Experimentally, YSeF (Pnma) has a volume of 21.28 Å³/atom (diffraction). With r²SCAN+D3(BJ), we obtain for YSeF in #12 a volume of 21.0 Å³/atom.

With r2SCAN, we obtain for Ba4Zn2PNAs2 in Pm (-1.5% biaxial strain in the (001) plane) a volume of 28.4 Å³/atom.

With r2SCAN, we obtain for PtCu$_5$ in #10 a volume of 12.2 Å³/atom.

With PBEsol, we obtain for LaAuSe$_2$ in #58 a volume of 27.3 Å³/atom.

Measurements on PtSn2 (Fm-3m) find a volume of 22.25 Å³/atom (diffraction). With BEEF-vdW, we obtain for fluorite-type PtSn$_2$ in #225 a volume of 24.0 Å³/atom.

In experiments on SrMoO4 (I41/a) at ambient pressure, the volume is 14.64 Å³/atom (298 K, diffraction). Calculations on scheelite-type SrMoO$_4$ in #88 (external pressure of 8 GPa) with MACE-MPA-0 (machine-learned potential) yield a volume of 14.0 Å³/atom.

With LDA, we obtain for RhPbS in #14 a volume of 19.0 Å³/atom.

Calculations on Ge$_2$Si in #139 (MoSi$_2$-type starting geometry) with PBEsol yield a volume of 17.4 Å³/atom.

As measured, AgAlSe2 (I-42d) has a volume of 23.83 Å³/atom (diffraction). With PET-OMat-S (machine-learned potential), we obtain for AgAlSe$_2$ in #43 a volume of 25.3 Å³/atom.

Experimentally, unstrained WSe2 (P63/mmc) has a volume of 20.26 Å³/atom (diffraction). Calculations on WSe$_2$ in #187 (-3% biaxial strain parallel to (0001)) with r²SCAN+rVV10 yield a volume of 20.3 Å³/atom.

With PBEsol, we obtain for Pt$_2$AuAl in #123 a volume of 15.0 Å³/atom.

With PBEsol, we obtain for BaSrZr$_2$O$_6$ in #51 (ordered Pmma structure with 67% unlike-atom pairs) a volume of 14.2 Å³/atom.

Calculations on MoMnIrGe in F-43m with r2SCAN (remark: doubtful) yield a volume of 14.0 Å³/atom.

With revTPSS, we obtain for Si$_4$Ge$_3$Sn in #25 a volume of 22.9 Å³/atom.

Calculations on Ta$_3$NbMo$_2$ in #139 (+0.5% biaxial strain parallel to (001)) with PBEsol yield a volume of 16.8 Å³/atom.

Calculations on BaCdIrZn$_6$ in #156 with PBEsol yield a volume of 18.1 Å³/atom.